DFT results

[r2SCAN] SnPbSi3Ge5 [Cm]: mass per unit volume = 5.269 g/cm^3, average nearest-neighbor distance ⟨dNN⟩ = 2.455 Å, cell length a = 21.27 Å, b lattice parameter = 4.087 Å, c = 5.830 Å, cell angle beta (conventional cell) = 105.9 degrees
[LAK] VMoN₂ [P6̄m2, hexagonal], neutral vanadium monovacancy, 32-atom supercell, referenced to the pure elements (remark: doubtful: it includes the strain energy of another functional's geometry): E_form = 2.38 eV
[r2SCAN] ZrWC(112̄0) slab [P3m1, trigonal], film thickness 7.9 Å: calculated band gap = 0.00 eV
[r²SCAN+D3(BJ)] AuBr [P42/ncm], sheet, 4 layers: average nearest-neighbor distance ⟨dNN⟩ = 2.477 Å, height difference Δz between the highest and lowest atoms = 22.96 Å, average interlayer spacing = 6.322 Å
[SevenNet-l3i5 (machine-learned potential)] IrCoNiSi₆(100) slab [I4mm, tetragonal], film thickness 3.9 Å: surface energy = 1.37 J m⁻²
[PET-MAD-S 1.6 (machine-learned potential)] Ga₄Al₂N₅P [P3m1, trigonal]: compression modulus = 166 GPa
[PBE] IrCoGeSi, film with its surfaces parallel to the (100) planes, ~14 Å thick, indexed on the ordered crystal's axes, outermost Ge replaced by Pd: net magnetization = 0.22 μB per atom
[RPBE] ordered Hf₀.₅Ti₀.₅NiSn [Pmn2₁, orthorhombic], Bi substituting for Sn (next to 4 Hf, 4 Ni and 2 Ti), 1/8 substitution (remark: doubtful: it includes the strain energy of another functional's geometry): substitutional energy = 0.88 eV
[PBEsol] ordered Pb₂Hf₀.₅Zr₀.₅SnO₆ [Amm2, orthorhombic] (remark: doubtful: the cell and its end members may not have kept one structure): E_mix (ref. Pb₂HfSnO₆ and Pb₂ZrSnO₆, both Pmm2) = 0.097 meV atom⁻¹
[PBE+D3(BJ)] 3R-TaSe2 [R3m]: mean atomic volume = 21.2 Å^3/atom [observed: TaSe2 (P63/mmc): volume = 21.58 Å³/atom (diffraction)]
[RPBE] Si₅C [I4̄m2, tetragonal], neutral Si monovacancy (site 1 of 3), 30-atom supercell, Si-rich conditions (remark: doubtful: it includes the strain energy of another functional's geometry): E_form = 0.16 eV
[PBEsol] ordered AlSe₀.₅S₀.₅, two-dimensional crystal: electron affinity χ = 4.07 eV